Stillinger-Weber (force field) predicts that CdZn2Te3 (P63mc) (remark: without LO-TO splitting) has a highest-frequency Γ mode without LO–TO splitting of 271 cm^-1.
PET-MAD-S 1.6 (machine-learned potential) gives Ge2BiSb3Se8 (C222) an enthalpy of formation of -0.1 eV atom⁻¹.
DFT (PBEsol) gives PdCuSn2 (P3m1) a mass density of 8.918 g/cm³, a mean nearest-neighbor separation of 2.641 Å, a unit cell dimension a of 4.064 Å and an average Pd-site bond length (8 nearest neighbors) of 2.713 Å.
r²SCAN+D3(BJ) predicts that Sn4Se5S3 (Cm) (-0.5% uniaxial strain along [100]) (remark: doubtful) has a hole eff. mass (directional harmonic avg.) of 0.683 m_e.
WC gives KLaRu2Se6 (P4/mmm) a density of states within about 0.2 eV of the Fermi energy of 1.119 states/eV per atom, a DOS spin polarization near EF of -5.74 % and a largest local magnetic moment (spin contribution) of 0.549 Bohr magnetons.
DFT (PBEsol) gives Ba2LaRuO6 (R-3) a largest local magnetic moment (spin contribution) of 1.887 Bohr magnetons. Experiment gives Ba2LaRuO6 (P-1) an ordered moment of 1.96 μB (powder, for Ru, neutron diffraction).
DFT (PBEsol) gives MnFe2 (C2/m) (-1.2% [001] uniaxial strain) a density of states within about 0.4 eV of the Fermi energy of 1.150 states/eV per atom, a largest local magnetic moment (spin contribution) of 1.380 Bohr magnetons, a strain-induced change in total energy of 1.850 meV/atom and a tension-positive uniaxial stress of -4.635 GPa.
PBEsol+D3(BJ) gives ordered Mg0.25Cd0.25Zn0.5O (Amm2) ((001) biaxial strain, ε = +1.2%) a hole eff. mass (directional harmonic avg.) of 0.466 m_e.
SCAN gives silicon carbide (SiC) (P6_3/mmc) (remark: doubtful: it includes the strain energy of another functional's geometry) an enthalpy of formation of 0.5 eV atom⁻¹. As measured, SiC (β, cubic, F-43m) has a formation enthalpy of -65.3 kJ/mol (298 K).
r2SCAN meta-GGA predicts that GaAlN2 (Pmc21) (-3% uniaxial strain along [010]) has an εs of 9.
WC gives Ge2N2O (Cmc2_1) (remark: doubtful: it includes the strain energy of another functional's geometry) an enthalpy of formation of -0.6 eV atom⁻¹.
DFT (PBEsol) predicts that Sb4SeS5 (P21/m) (remark: without LO-TO splitting) has a highest-frequency Γ mode without LO–TO splitting of 317 cm^-1.
r2SCAN meta-GGA predicts that Ir2PdNiSi4 (Pm) has a density of states within about 0.2 eV of the Fermi energy of 0.220 states/eV per atom.
DFT (PBE) predicts that CoPt3Si8 (Cmmm) (+1.5% [001] uniaxial strain) has an atomic volume of 15 Å³ per atom.
DFT-LDA predicts that AlBN2 (P3m1) (-2.4% equibiaxial strain in (0001), other strain components zero) has a theoretical minimum direct band gap of 5.157 eV.
PBE+U predicts that AgFeZrO4 (Pnma) has a theoretical k-mesh bandgap (can be wider than the actual bandgap, values under 0.1 eV given as 0) of 2.28 eV.
DFT (PBEsol) predicts that ZnIn2Se4 (Ama2) has an atomic volume of 26 Å³ per atom. In the lab, ZnIn2Se4 (I-4) shows a volume of 26.60 Å³/atom (diffraction).
DFT (PBEsol) gives ordered KTa0.5Nb0.5O3 (P4mm) an atomic volume of 13 Å³ per atom.
DFT (PBEsol) gives V2W2CN3 (Pmm2) an atomic volume of 9 Å³ per atom.
RPBE predicts that Au2PbHfO4 (P-3m1) has a theoretical band gap of 0.0 eV.
mBJ predicts that ordered Hf0.25Ti0.75O2 (C222) has a theoretical band gap of 3.3 eV.
MACE-MPA-0 (machine-learned potential) gives HfMoN2 (P4/nmm) an enthalpy of formation of -1.0 eV atom⁻¹.
SevenNet-0 (machine-learned potential) predicts that Pb2ZrNbO6 (P4/mmm) (starting symmetry: Pmmm) has a ΔE relative to P4/mmm of 0.00 meV/atom.
SevenNet-l3i5 (machine-learned potential) predicts that Pb2Ti2N3F3 (Pmmm) (remark: without LO-TO splitting) has a highest-frequency Γ mode without LO–TO splitting of 769 cm^-1.